Simulation summary

[DFT-HSE06] HfSn2S5Se, sheet: calculated largest spacing between adjacent energy levels near the Fermi level = 1.426 eV, calculated highest occupied to lowest unoccupied eigenvalue gap = 1.426 eV
[PW91] zinc-blende GaP [F-43m]: calculated largest spacing between adjacent energy levels near the Fermi level = 1.710 eV, calculated highest occupied to lowest unoccupied eigenvalue gap = 1.710 eV; vs observed: band gap 2.25 eV (zincblende, 300 K)
[PBE0] InGaAl4As6 [P2]: calculated largest spacing between adjacent energy levels near the Fermi level = 2.756 eV, calculated highest occupied to lowest unoccupied eigenvalue gap = 2.756 eV
[PBE+D3(BJ)] WMoS4 [P-6m2], Nb_W, on 1 of 4 sublattice sites: calculated largest spacing between adjacent energy levels near the Fermi level = 0.474 eV, calculated highest occupied to lowest unoccupied eigenvalue gap = 0.000 eV; vs observed: undoped WMoS4 (alloy, P63/mmc): band gap 1.4 eV (photoluminescence at ambient conditions)
[DFT-HSE06] chalcopyrite BeSiN2 [I-42d]: calculated largest spacing between adjacent energy levels near the Fermi level = 4.865 eV, calculated highest occupied to lowest unoccupied eigenvalue gap = 4.865 eV
[revPBE+D3] K2ClBr [R-3m], Se_Cl, x_Se = 14.3%: calculated largest spacing between adjacent energy levels near the Fermi level = 3.292 eV, calculated highest occupied to lowest unoccupied eigenvalue gap = 0.272 eV
[r²SCAN+rVV10] Si6BiGe5 [P1], two widely spaced dopants: calculated largest spacing between adjacent energy levels near the Fermi level = 0.307 eV, calculated highest occupied to lowest unoccupied eigenvalue gap = 0.000 eV
[DFT-HSE06] K2NiAs2 [C2/c]: calculated largest spacing between adjacent energy levels near the Fermi level = 1.411 eV, calculated highest occupied to lowest unoccupied eigenvalue gap = 1.411 eV
[HSE06@PBE] Sn4S5Se3 [P1], neutral S vacancy (site 5 of 5), 24-atom cell: calculated largest spacing between adjacent energy levels near the Fermi level = 0.997 eV, calculated highest occupied to lowest unoccupied eigenvalue gap = 0.997 eV; vs observed: undoped SnS1.25Se0.75 (alloy, P-3m1): optical gap 1.71 eV (300 K, piezoreflectance)
[DFT-PBE] Bi2O2S [Fmmm], V_S[0], 25-atom simulation cell: calculated largest spacing between adjacent energy levels near the Fermi level = 0.676 eV, calculated highest occupied to lowest unoccupied eigenvalue gap = 0.000 eV
[DFT-HSE06] wurtzite InN [P63mc], Eu substituting for In, 25% Eu: calculated largest spacing between adjacent energy levels near the Fermi level = 1.123 eV, calculated highest occupied to lowest unoccupied eigenvalue gap = 1.123 eV, cell spin magnetic moment = 6 μB, largest local magnetic moment (spin contribution) = 5.957 μB; vs observed: undoped InN (P63mc): band gap 0.7 eV (photoluminescence)
[DFT-r2SCAN] Be2Cd2HgTe5 [Cm], Sb_Te (next to 1 Cd and 3 Hg), on 1 of 15 sublattice sites (remark: doubtful: the moment doesn't fit the electron count, so bands are partly filled on this k-mesh): calculated largest spacing between adjacent energy levels near the Fermi level = 0.834 eV, calculated highest occupied to lowest unoccupied eigenvalue gap = 0.000 eV
[GFN1-xTB (tight binding)] WMoS2Se2 [P-6m2] (remark: doubtful: it relaxed to a cell whose proportions differ from the given one's by over 8%): calculated largest spacing between adjacent energy levels near the Fermi level = 0.520 eV, calculated highest occupied to lowest unoccupied eigenvalue gap = 0.520 eV; vs observed: WMoS2Se2 (alloy, P63/mmc): optical gap 1.74 eV (nanostructure, UV-Vis absorbance)
[r²SCANh] Al4SeS3 [P3m1]: calculated largest spacing between adjacent energy levels near the Fermi level = 2.101 eV, calculated highest occupied to lowest unoccupied eigenvalue gap = 2.101 eV
[DFT-PBE] Ti3Si3N8 [P-6], Ga substituting for Si, 1 in 9 (remark: doubtful: the moment doesn't fit the electron count, so bands are partly filled on this k-mesh): calculated largest spacing between adjacent energy levels near the Fermi level = 1.893 eV, calculated highest occupied to lowest unoccupied eigenvalue gap = 0.000 eV
[PBE0@PBE] InAl3O6 [R3]: calculated largest spacing between adjacent energy levels near the Fermi level = 5.926 eV, calculated highest occupied to lowest unoccupied eigenvalue gap = 5.926 eV